DFT (r2SCAN) run on orthorhombic GeSi (space group #51), (001)-plane biaxial strain: -0.5% finished: cell length a = 3.901 Å, b lattice parameter = 3.906 Å, unit-cell parameter c = 5.563 Å, density ρ = 3.945 g/cm3, average nearest-neighbor distance = 2.379 Å, shortest Si–neighbor distance in the first coordination shell = 2.363 Å
PET-OMat-S (machine-learned potential) run on tetragonal Cd2HgSeTe2 (space group #119) (remark: without LO-TO splitting) finished: highest-frequency Γ mode without LO–TO splitting = 153 1/cm
DFT (PBEsol) run on cubic AgCoCuMo (space group #216) finished: mean atomic volume = 13.2 A^3/atom
DFT (PBEsol) run on tetragonal Ge3W2 (space group #139) finished: calculated bandgap = 0.00 eV
DFT (r2SCAN) run on trigonal CuGa2 (space group #164), at the lattice parameters of Al2Cu finished: average nearest-neighbor distance = 2.558 Å, Ga-site bond length averaged over the 12 nearest neighbours = 2.745 Å
DFT (r2SCAN) run on Cu3AsS4 (space group I-42m), on the lattice of Cu3SbS4 finished: calculated bandgap = 0.00 eV [experiment: unstrained Cu3AsS4 (I-42m): band gap = 1.2 eV]
SevenNet-0 (machine-learned potential) run on rock salt HfN (remark: without LO-TO splitting) finished: highest-frequency Γ mode without LO–TO splitting = 346 1/cm
DFT-LDA run on trigonal N2SiTa (space group #156) (remark: doubtful: it includes the strain energy of another functional's geometry) finished: ΔHf = -1.07 eV atom⁻¹